DFT results

crystal; space group; case; method; remark; result; lab value
cubic BaAu4Bi; F-43m, #216; -; r2SCAN; -; a-axis lattice constant 8.214 Å; -
Ga2Al3O8; C2/m; -; r2SCAN; -; "a-axis lattice constant 9.727 Å; b 5.710 Å; unit-cell edge length c 4.896 Å"; -
tetragonal BaCuGe3; I4mm, #107; potassium dopant on a barium site (K_Ba), 1 of 5 replaced; r2SCAN; -; "a-axis lattice constant 4.508 Å; unit-cell edge length c 10.32 Å; average bond length at the dopant site (18 nearest neighbors) 3.468 Å; ΔV_atom/V_atom -0.966 %"; -
orthorhombic FeMn6Pd; Pmm2, #25; -; PBEsol; -; "a-axis lattice constant 2.505 Å; b 7.997 Å; unit-cell edge length c 4.325 Å; volumetric mass density 9.426 g/cm^3; average nearest-neighbor distance ⟨d_NN⟩ 2.418 Å; avg. distance from Fe to its 12 NNs 2.498 Å"; -
orthorhombic Ag2GeS2Te; Imm2, #44; -; HSE06; -; "a-axis lattice constant 4.136 Å; b 12.06 Å; unit-cell edge length c 6.147 Å; volumetric mass density 5.198 g/cm^3; average nearest-neighbor distance ⟨d_NN⟩ 2.391 Å; shortest interatomic distance d_min 2.194 Å"; -
corundum-type In2O3; R-3c; Au substituting for In, 3.57% Au; HSE06; -; "a-axis lattice constant 5.494 Å; unit-cell edge length c 14.57 Å; average bond length at the dopant site (6 nearest neighbors) 2.209 Å; ΔV_atom/V_atom 0.102 %"; -
cubic chromium nitride; -; -; PBEsol; not the ground state; a-axis lattice constant 4.052 Å; a = 4.14 Å (X-ray diffraction)
Ti2HfNb2C5; R3m; -; r2SCAN; -; "a-axis lattice constant 3.155 Å; unit-cell edge length c 38.51 Å"; -
ZrNi4In; F-43m; Ga substituting for In, 1 in 4; r2SCAN; -; "a-axis lattice constant 6.830 Å; average bond length at the dopant site (16 nearest neighbors) 2.836 Å; ΔV_atom/V_atom -1.372 %"; -
tetragonal niobium oxide arsenate (NbAsO5); P4/n, #85; zirconium dopant on a niobium site (Zr_Nb), 1 of 4 replaced; r2SCAN; -; "a-axis lattice constant 6.619 Å; unit-cell edge length c 4.106 Å; average bond length at the dopant site (5 nearest neighbors) 2.057 Å; ΔV_atom/V_atom 2.108 %"; -
trigonal Ta2NbCN2; P3m1, #156; molybdenum dopant on a niobium site (Mo_Nb), 1 of 4 replaced; r2SCAN; -; "a-axis lattice constant 2.965 Å; unit-cell edge length c 8.607 Å; average bond length at the dopant site (6 nearest neighbors) 2.232 Å; ΔV_atom/V_atom -0.807 %"; -
orthorhombic molybdenum diphosphide (MoP2); Cmc21, #36; -; r2SCAN; -; "a-axis lattice constant 3.162 Å; b 11.20 Å; unit-cell edge length c 5.002 Å; volumetric mass density 5.923 g/cm^3; average nearest-neighbor distance ⟨d_NN⟩ 2.267 Å; shortest interatomic distance d_min 2.160 Å"; a = 3.145, b = 11.184, c = 4.984 Å (X-ray powder diffraction, on the paper's own axes)
triclinic NaPSe3; P-1, #2; -; PBEsol; -; "a-axis lattice constant 6.628 Å; b 6.711 Å; unit-cell edge length c 7.206 Å; volumetric mass density 3.837 g/cm^3; average nearest-neighbor distance ⟨d_NN⟩ 2.354 Å; shortest interatomic distance d_min 2.157 Å"; -
orthorhombic LaBiO2Te; Fmm2, #42; -; PBEsol; -; "a-axis lattice constant 5.710 Å; b 5.711 Å; unit-cell edge length c 12.66 Å; volumetric mass density 8.167 g/cm^3; average nearest-neighbor distance ⟨d_NN⟩ 2.565 Å; avg. distance from Bi to its 4 NNs 2.332 Å"; -
orthorhombic BaFeNiP2; Imm2, #44; -; PBEsol; -; "a-axis lattice constant 3.767 Å; b 3.767 Å; unit-cell edge length c 12.31 Å"; -
monoclinic La4CSe3; P2/c, #13; -; r2SCAN; -; "a-axis lattice constant 7.421 Å; b 8.504 Å; unit-cell edge length c 7.224 Å"; -
orthorhombic LuCuPbSe3; Cmcm, #63; -; PBEsol; -; "a-axis lattice constant 3.959 Å; b 13.36 Å; unit-cell edge length c 10.26 Å; volumetric mass density 8.358 g/cm^3; average nearest-neighbor distance ⟨d_NN⟩ 2.602 Å; avg. distance from Pb to its 6 NNs 3.098 Å"; LuCuPbSe3 (orthorhombic): density 8.09 g/cm³ (calculated from X-ray cell)
AgCd2GaS4; Pmn21; O substituting for S (site 3 of 3), 1 in 16; HSE06; -; "a-axis lattice constant 8.250 Å; b 6.864 Å; unit-cell edge length c 6.584 Å; ΔV_atom/V_atom -1.576 %"; -
orthorhombic V3Pd4; Cmmm, #65; zinc dopant on a palladium site (Zn_Pd) (15-fold site), 1 of 16 replaced; r2SCAN; -; "a-axis lattice constant 4.785 Å; b 8.282 Å; unit-cell edge length c 4.960 Å; average bond length at the dopant site (15 nearest neighbors) 2.893 Å; ΔV_atom/V_atom -0.234 %"; -
orthorhombic TaNb7P8; Cmm2, #35; oxygen dopant on a phosphorus site (O_P) (site 3 of 5), 12.5% O doping; r2SCAN; -; "a-axis lattice constant 6.564 Å; b 6.641 Å; unit-cell edge length c 11.31 Å; average bond length at the dopant site (6 nearest neighbors) 2.466 Å; ΔV_atom/V_atom -3.278 %"; -
triclinic In5Ga3Te2Se6; P1, #1; lead dopant on an indium site (Pb_In) (site 1 of 5), 1 of 10 replaced; r2SCAN+D3(BJ); -; "a-axis lattice constant 4.030 Å; b 8.765 Å; unit-cell edge length c 13.87 Å; average bond length at the dopant site (4 nearest neighbors) 2.852 Å; ΔV_atom/V_atom 1.157 %"; -
Fe2AlGe; P4/mmm; Ru substituting for Fe, 1 in 16; r2SCAN; doubtful: the cells may be in different spin or electronic states, so their differences needn't come from the stated change; "a-axis lattice constant 4.055 Å; unit-cell edge length c 2.900 Å; average bond length at the dopant site (8 nearest neighbors) 2.526 Å; ΔV_atom/V_atom 4.824 %"; -
orthorhombic ScZr2Fe; Pnma, #62; -; r2SCAN; -; "a-axis lattice constant 6.312 Å; b 8.905 Å; unit-cell edge length c 5.722 Å; volumetric mass density 5.850 g/cm^3; average nearest-neighbor distance ⟨d_NN⟩ 2.510 Å; shortest interatomic distance d_min 2.497 Å"; -
rhombohedral KYIn2I6; R3, #146; -; HSE06; -; "a-axis lattice constant 8.626 Å; unit-cell edge length c 22.31 Å"; -
tetragonal YRh2Sn; P4/mmm, #123; -; r2SCAN; -; "a-axis lattice constant 4.472 Å; unit-cell edge length c 3.619 Å"; -
trigonal CuSnSb; P3m1, #156; -; r2SCAN; -; "a-axis lattice constant 4.146 Å; unit-cell edge length c 4.820 Å"; -
monoclinic calcium stannate (CaSnO3); P21/c, #14; nitrogen dopant on an oxygen site (N_O) (next to 1 Sn), 1 of 24 replaced; HSE06; -; "a-axis lattice constant 6.476 Å; b 5.491 Å; unit-cell edge length c 7.315 Å; avg. dopant–NN distance 2.049 Å; ΔV_atom/V_atom 0.334 %"; -
orthorhombic CdHg3STe3; Pmm2, #25; -; r2SCAN; -; "a-axis lattice constant 4.526 Å; b 9.083 Å; unit-cell edge length c 6.392 Å; volumetric mass density 7.136 g/cm^3; average nearest-neighbor distance ⟨d_NN⟩ 2.714 Å; avg. distance from Hg to its 4 NNs 2.796 Å"; -
Y4AsSb3; Cmmm; -; r2SCAN; -; "a-axis lattice constant 8.664 Å; b 12.23 Å; unit-cell edge length c 4.318 Å"; -
rhombohedral NaRuF6; R-3, #148; iron dopant on a ruthenium site (Fe_Ru), 1 of 4 replaced; PBEsol; doubtful; "a-axis lattice constant 5.575 Å; unit-cell edge length c 14.43 Å"; -
vysotskite (PdS); P42/m; Li substituting for Pd (site 3 of 3), 1 in 16; r2SCAN; -; "a-axis lattice constant 6.481 Å; unit-cell edge length c 6.660 Å; average bond length at the dopant site (4 nearest neighbors) 2.442 Å; ΔV_atom/V_atom 0.581 %"; -
Pt2Ni2Cu5Al; C2; -; r2SCAN; -; "a-axis lattice constant 4.455 Å; b 13.06 Å; unit-cell edge length c 4.486 Å; volumetric mass density 11.47 g/cm^3; average nearest-neighbor distance ⟨d_NN⟩ 2.506 Å; β (conventional cell) 109.0 °"; -